[r2SCAN-L] TiAg in Pm-3m: mean atomic volume = 18 Å^3/atom [experiment: TiAg (P4/mmm): volume 17.17 Å³/atom (diffraction)]
[PET-OMAD-S (machine-learned potential)] monoclinic Sn3Ge7C2 in Cm (remark: doubtful: it relaxed to a cell whose proportions differ from the given one's by over 8%): mean atomic volume = 20 Å^3/atom
[MACE-MPA-0 (machine-learned potential)] BaCu3O4 in Cmmm, +2.25% uniaxial strain along [001]: mean atomic volume = 16 Å^3/atom [experiment: unstrained BaCu3O4 (Cmmm): volume 14.80 Å³/atom (diffraction)]
[SOGGA11] monoclinic Y2WMoSi2C in Cm, uniaxially strained by +1% along [001]: mean atomic volume = 18 Å^3/atom
[r2SCAN] orthorhombic MgHgZn3Se5 in Imm2: mean atomic volume = 25 Å^3/atom
[r2SCAN+rVV10] orthorhombic Sr4In2Zn6Sn3Ge5 in Fmm2: mean atomic volume = 23 Å^3/atom
[r2SCAN+rVV10] orthorhombic AlB5N3P3 in Amm2: mean atomic volume = 12 Å^3/atom
[SevenNet-0 (machine-learned potential)] trigonal Al2B6N5P3 in P3m1: mean atomic volume = 9 Å^3/atom
[PET-OMAD-S+D3(BJ) (machine-learned potential)] tetragonal Sr2OTe in P4/nmm, at a pressure of 4 GPa: mean atomic volume = 23 Å^3/atom
[PBEsol] Sr2SnAs2 in Immm: mean atomic volume = 27 Å^3/atom
[PBEsol] MgCd3S4 in R3m: mean atomic volume = 24 Å^3/atom
[PET-OMat-S (machine-learned potential)] L10 NiPt in P4/mmm, (100) plane strained biaxially by -1.2%: mean atomic volume = 13 Å^3/atom